rev-vdW-DF2 run on Td-WTe₂, 2D form, number of layers: 2 finished: vacuum work function = 4.61 eV [experimental value: WTe2 (Pmn21): work function = 4.9 eV ((001) face, laser ARPES)]
HSEsol run on SnGe₂Se₂Te (No. 36) finished: calculated band-gap energy = 0.96 eV
HSEsol run on La2Ir2O7 (Fd-3m) finished: average DOS within approximately ±0.4 eV of the Fermi level = 0.327 states/eV per atom
HSE06 run on ZnAl₂GeN₄ (No. 121), B_Ge, 1 of 5 replaced finished: calculated max. energy gap near EF = 3.717 eV, calculated electronic gap between occupied and empty levels = 0.000 eV, M_tot per cell = 1 μB, highest spin moment of any atom = 0.135 μB
HSE06 run on CuMnBiSe3 (P21/m), (010) surface, 3.9 Å film (remark: not the ground state; doubtful: it includes the strain energy of another functional's geometry) finished: surface energy per unit area = 0.14 J/m^2
r²SCAN run on hexagonal TbH₃O₃(0001) surface, 8.8 Å thick layer finished: VBM depth below vacuum = 2.45 eV
GAM run on TiMo6 (Fmmm) finished: calculated band-gap energy = 0.00 eV
HSEsol run on CoNi₅(100) surface (No. 65), 10.4 Å thick layer finished: calculated band-gap energy = 0.00 eV
optB88-vdW run on ordered HfS₀.₅Se₁.₅ (No. 10), P_S, 1 of 4 replaced finished: calculated max. energy gap near EF = 0.374 eV, calculated electronic gap between occupied and empty levels = 0.000 eV [experimental value: undoped HfS0.5Se1.5 (alloy, P-3m1): band gap = 1.35 eV (300 K, optical absorption edge)]
SevenNet-l3i5 (machine-learned potential) run on UWB₄ (No. 65), Hf_U, 1 of 4 replaced finished: substitution energy = -0.30 eV
LC-ωPBE run on NaBS₂ (No. 167) finished: calculated max. energy gap near EF = 8.568 eV, calculated electronic gap between occupied and empty levels = 8.568 eV
r²SCAN run on YNi₄Ga₂Al(112̄0) surface (No. 166), 10.0 Å thick layer finished: surface energy per unit area = 1.67 J/m^2
HSE06 run on Sc₄RhCu₂Ga(101̄0) surface (No. 166), 4.0 Å thick layer finished: calculated band-gap energy = 0.00 eV
HSE06 run on CuFeSb(100) surface (No. 129), 9.6 Å thick layer finished: net magnetization = 1.01 μ_B/atom
r2SCAN+rVV10 run on TlCoBiCl₆(112̄0) surface (No. 149), 13.4 Å thick layer (remark: doubtful: it includes the strain energy of another functional's geometry) finished: surface energy per unit area = 0.22 J/m^2
optPBE-vdW run on Sn₅TeSe₅ (No. 2), S_Se (site 1 of 3), 1 of 15 replaced (remark: doubtful: the cells may differ in a second way, such as a distortion that only some of them made, so their differences needn't come from the stated change) finished: average DOS within approximately ±0.4 eV of the Fermi level = 0.389 states/eV per atom